First-principles data

We ran DFT-HSE06 on monoclinic La1 S3 Y1 (space group No. 11) and found that its calculated largest eigenvalue gap in the neighborhood of the Fermi level is 1.732 eV and its calculated occupied-unoccupied gap is 1.732 eV.
We ran optB88-vdW on triclinic Cs1 H1 O7 S2 (space group No. 2) and found that its calculated largest eigenvalue gap in the neighborhood of the Fermi level is 5.503 eV and its calculated occupied-unoccupied gap is 5.503 eV.
When a substitutional Sb impurity at the Te site in orthorhombic Se2 Te1 Y2 (space group No. 71) (1 in every 7 substituted) is calculated with r²SCAN+D3(BJ)-ATM, the calculated largest eigenvalue gap in the neighborhood of the Fermi level is 0.810 eV and the calculated occupied-unoccupied gap is 0.810 eV.
When delafossite AgInO2 (space group R-3m) is calculated with DSH, the calculated largest eigenvalue gap in the neighborhood of the Fermi level is 2.316 eV and the calculated occupied-unoccupied gap is 2.316 eV. When it is measured, the band gap is 1.9 eV (α, delafossite).
When Al substituting for Ga (site 3 of 3) in a sheet of InGa3Se4 (1 in 12) is calculated with DFT-HSE06, the calculated largest eigenvalue gap in the neighborhood of the Fermi level is 2.614 eV and the calculated occupied-unoccupied gap is 2.614 eV.
When monoclinic Al1 Ga4 In1 Sb6 (space group No. 3) is calculated with DFT-HSE06, the calculated largest eigenvalue gap in the neighborhood of the Fermi level is 0.858 eV and the calculated occupied-unoccupied gap is 0.858 eV.
When orthorhombic Ga1 In1 Mg1 O4 (space group No. 74) is calculated with DFT-PBEsol, the calculated largest eigenvalue gap in the neighborhood of the Fermi level is 1.941 eV and the calculated occupied-unoccupied gap is 1.941 eV.
When Pb3S2Se (space group P4/mmm) is calculated with DFT-HSE06, the calculated largest eigenvalue gap in the neighborhood of the Fermi level is 0.775 eV and the calculated occupied-unoccupied gap is 0.775 eV.
When a substitutional Pt impurity at the Mo site in MoO3-II (space group No. 11) (with 25% platinum) is calculated with HISS, the calculated largest eigenvalue gap in the neighborhood of the Fermi level is 1.397 eV, the calculated occupied-unoccupied gap is 1.397 eV, the total magnetic moment per cell is 2 μB and the largest on-site spin moment is 1.212 μB. Experiment gives undoped MoO3 (Pnma) an optical gap of 3.0 eV (optical absorption).
When a substitutional Cs impurity at the K site (site 1 of 2) in rhombohedral Bi1 I6 K2 Rb1 (space group No. 146) (1 in every 8 substituted) is calculated with DFT-HSE06, the calculated largest eigenvalue gap in the neighborhood of the Fermi level is 3.781 eV and the calculated occupied-unoccupied gap is 3.781 eV.
We ran r²SCAN+D3(BJ) on trigonal O8 Si1 Sr1 V2 (space group No. 147) and found that its calculated largest eigenvalue gap in the neighborhood of the Fermi level is 3.668 eV and its calculated occupied-unoccupied gap is 3.668 eV.
When a neutral interstitial O atom in monoclinic Ba1 Br2 H1 (space group No. 10) (32-site supercell) is calculated with DFT-HSE06, the calculated largest eigenvalue gap in the neighborhood of the Fermi level is 5.768 eV and the calculated occupied-unoccupied gap is 5.768 eV.
We ran HISS on monoclinic Cd4 Hg2 Se5 Te1 (space group No. 8) and found that its calculated largest eigenvalue gap in the neighborhood of the Fermi level is 1.074 eV and its calculated occupied-unoccupied gap is 1.074 eV.
We ran HISS on a substitutional Cs impurity at the K site in orthorhombic I5 K1 Na4 (space group No. 71) (1 in every 5 substituted) and found that its calculated largest eigenvalue gap in the neighborhood of the Fermi level is 4.968 eV and its calculated occupied-unoccupied gap is 4.968 eV.
When monoclinic Br13 Cu3 Li12 Se2 (space group No. 8) (far configuration) is calculated with DFT-HSE06 (remark: doubtful: the moment doesn't fit the electron count, so bands are partly filled on this k-mesh), the calculated largest eigenvalue gap in the neighborhood of the Fermi level is 3.072 eV, the calculated occupied-unoccupied gap is 0.000 eV, the total magnetic moment per cell is 1 μB and the largest on-site spin moment is 0.565 μB.
We ran DFT-HSE06 on monoclinic Al2 As4 Ga3 Sb1 (space group No. 8) and found that its calculated largest eigenvalue gap in the neighborhood of the Fermi level is 1.539 eV and its calculated occupied-unoccupied gap is 1.539 eV.
We ran DD-PBE0 on a substitutional Ru impurity at the Bi site (6-fold site) in triclinic Bi1 O2 (space group No. 2) (1 in every 12 substituted) and found that its calculated largest eigenvalue gap in the neighborhood of the Fermi level is 1.657 eV, its calculated occupied-unoccupied gap is 1.657 eV, its total magnetic moment per cell is 3 μB and its largest on-site spin moment is 1.724 μB. Experiment gives undoped Bi1 O2 (C2/c) an optical gap of 2.0 eV (at an unstated temperature).
When the neutral As vacancy in tetragonal Ag1 As2 In3 Se2 (space group No. 115) (32-site supercell) is calculated with DFT-HSE06, the calculated largest eigenvalue gap in the neighborhood of the Fermi level is 0.486 eV and the calculated occupied-unoccupied gap is 0.000 eV.
When a substitutional Y impurity at the Lu site in orthorhombic Cu1 Lu1 Se3 Sr1 (space group No. 63) (1 in every 6 substituted) is calculated with r²SCAN+D3(BJ), the calculated largest eigenvalue gap in the neighborhood of the Fermi level is 1.404 eV and the calculated occupied-unoccupied gap is 1.404 eV.
We ran GLLB-SC on monoclinic Ga7 In1 P6 Sb2 (space group No. 6) and found that its calculated largest eigenvalue gap in the neighborhood of the Fermi level is 0.861 eV and its calculated occupied-unoccupied gap is 0.861 eV.
We ran DFT-PBEsol on the neutral F vacancy (site 2 of 3) in monoclinic Ba1 F5 Ti1 (space group No. 15) (42-site supercell) and found that its calculated largest eigenvalue gap in the neighborhood of the Fermi level is 5.400 eV and its calculated occupied-unoccupied gap is 0.000 eV.
We ran DFT-HSE06 on the neutral Se vacancy (site 1 of 2) in monoclinic Cu2 Se3 Si1 Te1 Zn1 (space group No. 8) (32-site supercell) and found that its calculated largest eigenvalue gap in the neighborhood of the Fermi level is 1.343 eV and its calculated occupied-unoccupied gap is 1.343 eV.
We ran M06-2X on a substitutional B impurity at the Cu site in orthorhombic Cu1 O3 Si1 (space group No. 51) (1 in every 8 substituted) (remark: not the ground state; doubtful) and found that its calculated largest eigenvalue gap in the neighborhood of the Fermi level is 4.895 eV and its calculated occupied-unoccupied gap is 4.895 eV. When undoped Cu1 O3 Si1 (dehydrated dioptase, R-3) is measured, the band gap is 3.52 eV (powder, 300 K, UV-VIS reflectance).
We ran MS2 on a substitutional Sn impurity at the Ge site (site 5 of 8) in monoclinic Ge8 S3 Se4 Te1 (space group No. 6) (1 in every 16 substituted) and found that its calculated largest eigenvalue gap in the neighborhood of the Fermi level is 0.989 eV and its calculated occupied-unoccupied gap is 0.989 eV.